Calculated properties

* rhombohedral Al2AsSb [R3m], neutral As on the Sb site (As_Sb), 28 atoms per supercell: r2SCAN average outward displacement of the defect's nearest neighbors -0.144 Å, maximum host-atom displacement 0.147 Å
* 2H-aluminum monophosphide: PET-OMAD-S (machine-learned potential) V/N 20.5 Å^3/atom
* trigonal Ge3Si [P3m1], (11-20) slab, 8.0-Å-thick slab passivated with hydrogen: optB88-vdW IP 4.97 eV
* trigonal Ta2NbC3 [P-3m1]: PBE (remark: without LO-TO splitting) highest optical phonon frequency at Γ 651 cm-1
* cubic WO3 (tungstia) [Pm-3m], neutral O vacancy defect (Vac_O), 32-atom cell, W-rich growth conditions: r2SCAN (remark: doubtful: it includes the strain energy of another functional's geometry) formation enthalpy 0.62 eV
* tetragonal SiGeC2 [P4/mmm], (110) slab, thickness t = 6.4 Å: PBE average nearest-neighbor distance ⟨d_NN⟩ 2.057 Å, slab thickness between the outermost nuclei 4.614 Å, minimum atomic pair distance r_min 1.956 Å
* rhombohedral In2SeS [R3m], isolated sheet, 2-layer-thick film: PBE+D3(BJ) average nearest-neighbor distance ⟨d_NN⟩ 2.599 Å, thickness between the outermost atoms 13.39 Å, average interlayer distance d 8.020 Å
* chalcopyrite MgSiAs2 [I-42d], neutral Mg vacancy, 32-atom cell: r2SCAN average outward displacement of the defect's nearest neighbors -0.117 Å, maximum host-atom displacement 0.144 Å
* trigonal MnZnOTe [P3m1], (11-20) slab, thickness t = 3.9 Å: PBE magnetic moment 1.25 μB per atom
* orthorhombic TiAsTe [Immm]: PBEsol V/N 19.5 Å^3/atom; vs expt.: volume = 20.00 Å³/atom (153 K, diffraction)
* trigonal BeCl2 (beryllium dichloride) [P-3m1], isolated sheet, 2-layer-thick film: HSE06@PBE IP 8.48 eV
* rhombohedral SnSb2Se2Te2 [R3m], isolated sheet, layer number N = 1: r2SCAN+rVV10 calculated smallest direct gap 0.509 eV
* hexagonal Ir3Pt [P63/mmc]: r2SCAN (remark: doubtful: it includes the strain energy of another functional's geometry) formation energy 0.20 eV atom⁻¹
* beta-NaFeO2-type lithium gallium diselenide, Br at the Se position (Br_Se) (site 1 of 2), on 1 of 16 sublattice sites: PET-OMat-S (machine-learned potential) substitution energy 0.20 eV
* tetragonal Sr2ZrMnO6 [P4/mmm]: PBEsol (remark: doubtful) electronic DOS in a window of about ±0.4 eV centered on the Fermi energy 0.155 states/eV per atom, spin polarization near E_F 83.14 %
* In4N3BrCl2 [Cm]: revPBE (remark: doubtful: it includes the strain energy of another functional's geometry) excess enthalpy over a mechanical mixture of Cm In4N3Cl3 and Cm In4N3Br3 -1.947 meV/atom
* rhombohedral AlBN2 [R3m], (11-20) slab, thickness t = 8.5 Å: PBEsol+D3(BJ) electron affinity 2.63 eV
* triclinic Na2SnSe3 [P-1]: PBE (remark: doubtful: it includes the strain energy of another functional's geometry) formation energy -0.75 eV atom⁻¹
* orthorhombic perovskite strontium zirconium trioxide [Pnma]: rigid-ion Morse (force field) V/N 14.0 Å^3/atom; vs expt.: volume = 13.79 Å³/atom (diffraction)
* trigonal PbSn2SSe2 [P3m1]: LDA K_0 61 GPa
* YInSSe2, isolated sheet: PW91 (remark: doubtful) IP 6.92 eV
* monoclinic Sb6SSe4Te4 [Cm], isolated sheet, layer number N = 1: r2SCAN+D3(BJ) (remark: doubtful) electron affinity 4.49 eV
* rutile hafnium(IV) oxide, (001) slab, thickness t = 6.4 Å: HSE03 calculated smallest direct gap 5.435 eV; vs expt.: bulk HfO2 (phase not stated): smallest direct gap = 5.9 eV
* orthorhombic Ti2TaNbO8 [C222]: PBEsol magnetic moment 0.12 μB per atom
* NbNO [I41md], (110) surface, 8.4 Å film: LAK IP 6.56 eV
* tetragonal RbKNb2O6 [P4/mmm]: PBE0 calculated bandgap energy 3.44 eV
* GaAlNAs [P3m1], (11-20) surface, 7.1 Å film: PET-OMat-S (machine-learned potential) surface formation energy 0.09 J/m²
* orthorhombic TiVSi4 [Amm2], (010) slab, thickness t = 5.2 Å: PBEsol work function φ 4.58 eV
* tetragonal Fe7Co4Ni3 [P4/mmm]: r2SCAN (remark: doubtful: it includes the strain energy of another functional's geometry) formation energy -0.11 eV atom⁻¹
* CrNbS4, isolated sheet: HSEsol maximum site-projected spin moment 2.873 μB
* trigonal ScCuTe2 [P3m1], (11-20) slab, thickness t = 8.5 Å: MACE-MPA-0 (machine-learned potential) surface formation energy 0.39 J/m²
* tetragonal PbGeSi14 [P-42m], Ga at the Si position (Ga_Si) (site 5 of 5), on 1 of 28 sublattice sites: PBE (remark: doubtful) total spin magnetic moment of the cell 0.248 μB, maximum site-projected spin moment 0.015 μB